Simulation summary

Ni4ZnO5 (C2/m, No. 12), (1 0 0) facet, 12.8 Å thick film by HSE (remark: not the ground state) => magnetic moment per atom 0.67 Bohr magnetons per atom
PbFe2HfO6 (Pmn21) by GGA-PBEsol (remark: not the ground state) => magnetic moment per atom 0.68 Bohr magnetons per atom
CeTiGe (P4/nmm, No. 129), (1 0 0) facet, 10.0 Å thick film by GGA-PBEsol => magnetic moment per atom 0.22 Bohr magnetons per atom
FeRh4AuGa2 (P4/mmm, No. 123) by r²SCAN (remark: doubtful: it relaxed to a cell whose proportions differ from the given one's by over 8%) => magnetic moment per atom 0.63 Bohr magnetons per atom
RhCoNi2Ag2 (P1) by r²SCAN (remark: doubtful: it relaxed to a cell whose proportions differ from the given one's by over 8%) => magnetic moment per atom 0.72 Bohr magnetons per atom
Sr2NiO3Cl, (100) film, about 8 Å thick, with Co for the outermost Ni by LDA => magnetic moment per atom 0.34 Bohr magnetons per atom
La3Pd, slab cut parallel to the (100) plane, thickness ~7 Å, Sm replacing the outermost La atoms by GGA-PBEsol => magnetic moment per atom 0.78 Bohr magnetons per atom
CoNi2 (P-3m1, No. 164), (0001) facet, 12.0 Å thick film by WC => magnetic moment per atom 1.03 Bohr magnetons per atom
Mn4AlC2As (P-6m2, No. 187), (11-20) facet, 5.8 Å thick film by GGA-PBEsol => magnetic moment per atom 0.95 Bohr magnetons per atom
HCoOCl (P6_3mc, No. 186), (11-20) facet, 8.2 Å thick film by HISS => magnetic moment per atom 0.75 Bohr magnetons per atom
Fe5CoNi4, slab cut parallel to the (110) plane, ~8 Å slab cut parallel to {310} of the tetragonal parent structure, with Pt occupying the outermost Fe sites by GGA-PBEsol => magnetic moment per atom 1.57 Bohr magnetons per atom
Pt3Ni7 (Pmm2, No. 25), (1 1 0) facet, 4.2 Å thick film by GGA-PBEsol => magnetic moment per atom 0.67 Bohr magnetons per atom
Y3Co2Ni (P4/mmm, No. 123) by HSE12s => magnetic moment per atom 0.27 Bohr magnetons per atom
SmPtSi (I4_1md, No. 109) by HSE => magnetic moment per atom 1.79 Bohr magnetons per atom
Pt5NiCu4 (P4/mmm), (110) surface, 5.8 Å film by GGA-PBEsol => magnetic moment per atom 0.14 Bohr magnetons per atom
Ti5TaCo4 (P4/mmm), (110) surface, 8.3 Å film by r²SCAN (remark: doubtful) => magnetic moment per atom 0.10 Bohr magnetons per atom
Mn2ZrGe2 (I4/mmm, No. 139), (1 0 0) facet, 3.8 Å thick film by r²SCAN => magnetic moment per atom 1.59 Bohr magnetons per atom
CoCu2 (P2/m), (001) surface, 18.5 Å film by r²SCAN => magnetic moment per atom 0.62 Bohr magnetons per atom
MnGa2S4 (R3m, No. 160), 2D form, 2 layers thick by LDA => magnetic moment per atom 0.59 Bohr magnetons per atom
CoPd3 (C2/m, No. 12) by LDA => magnetic moment per atom 0.69 Bohr magnetons per atom [lab value: CoPd3 (alloy, Fm-3m): saturation moment per atom 0.85 μB (magnetic induction)]
Ru2CoNi3 (P3m1, No. 156) by HSE (remark: doubtful: the cells may be in different spin or electronic states, so their differences needn't come from the stated change) => magnetic moment per atom 0.81 Bohr magnetons per atom
Fe6Co5Ni (P-3m1, No. 164) by SOGGA => magnetic moment per atom 2.14 Bohr magnetons per atom
TiInAl2N4 (Pm, No. 6) by GGA-PBEsol => magnetic moment per atom 0.10 Bohr magnetons per atom
ScHfIrCo (F-43m) by AM05 => magnetic moment per atom 0.00 Bohr magnetons per atom
Ni7Zn3 (C2/m, No. 12) by HSE => magnetic moment per atom 0.35 Bohr magnetons per atom
Cu2NiO3 (Pmmn, No. 59) by PBEsol+SOC (remark: not the ground state) => magnetic moment per atom 0.29 Bohr magnetons per atom
RuAgCu2, slab cut parallel to the (11-20) plane, thickness ~8 Å, Mg replacing the outermost Ag atoms by HSE => magnetic moment per atom 0.34 Bohr magnetons per atom
Ti4Fe2As3 (Amm2, No. 38) by HSE => magnetic moment per atom 0.56 Bohr magnetons per atom
MoRh2Co (I4/mmm) by HISS => magnetic moment per atom 0.66 Bohr magnetons per atom
ordered Hf0.5Ti0.5VO4, slab cut parallel to the (100) plane, ca. 10 Å thick, in the ordered crystal's own setting, outermost O sites occupied by S by HSE => magnetic moment per atom 0.22 Bohr magnetons per atom
LiNbFeSn (F-43m, No. 216), (1 1 0) facet, 8.6 Å thick film by r2SCAN+rVV10 => magnetic moment per atom 0.25 Bohr magnetons per atom
Co2Pt5Ni3 (C2/m, No. 12) by GGA-PBEsol => magnetic moment per atom 0.78 Bohr magnetons per atom